DFT results

Mg2 Mn1 O8 P2 [P21/c, no. 14] was studied in r2SCAN+U, where its V/N equals 12.7 Å³ per atom. In the lab, Mg2 Mn1 O8 P2 (P21/c) shows a volume of 12.46 Å³/atom (diffraction).
Within DFT-r2SCAN, TcCo5Ga2 [I4/mmm] is found to have a V/N of 11.9 Å³ per atom.